1. β-indium monoselenide, ultrathin sheet, 2-layer-thick film: HSE06@PBE electron affinity (EA) 4.37 eV [measured: InSe (layered, R3m): electron affinity = 4.45 eV (few layers)]
2. InGaS3 (R32), (10-10) surface, 3.7 Å film: GGA-PBE electron affinity (EA) 4.52 eV
3. MnBiSbTe4 (R3m), ultrathin sheet, 1-layer slab: LDA electron affinity (EA) 4.20 eV
4. zinc-blende ZnTe, (1 1 0) face, 8.6-Å-thick slab: GGA-PBE electron affinity (EA) 3.24 eV [measured: ZnTe (F-43m): electron affinity = 3.53 eV]
5. ordered Si0.5Ge0.5 (C2/c), (0 0 1) face, hydrogen-terminated film, 11.1 Å thick: AM05 electron affinity (EA) 3.53 eV
6. PbHfO3 (Pnma), (001) surface, 8.7 Å film: GGA-PBEsol electron affinity (EA) 3.48 eV
7. hexagonal lithium peroxide, (11-20) face, 6.3-Å-thick slab: GGA-PBE electron affinity (EA) 2.09 eV
8. ordered AlP0.5Sb0.5 (R3m), (11-20) face, 10.3-Å-thick slab: GGA-PBE electron affinity (EA) 4.40 eV
9. Cd5MgS5Se (P31m), (10-10) face, 6.2-Å-thick slab: HSE06@PBE electron affinity (EA) 3.68 eV
10. gallium selenide (GaSe), ultrathin sheet: PBE0@PBE electron affinity (EA) 3.41 eV
11. Sn2ZrPtS4Se4, ultrathin sheet: GGA-PBE electron affinity (EA) 5.42 eV
12. HfZrO4 (Pmmn), (100) surface, 7.1 Å film: HSE06@PBE electron affinity (EA) 1.60 eV
13. Ga2NP (R3m), (11-20) face, 5.3-Å-thick slab: GGA-PBEsol electron affinity (EA) 4.53 eV
14. SnSSe, sheet: r²SCAN (remark: doubtful) electron affinity (EA) 5.07 eV
15. magnesium silicon nitride (MgSiN2) (R-3m), (11-20) face, 5.7-Å-thick slab: LDA electron affinity (EA) 2.74 eV
16. Ga2AlP2Sb (P3m1), (11-20) face, 6.1-Å-thick slab: HSE03 electron affinity (EA) 4.70 eV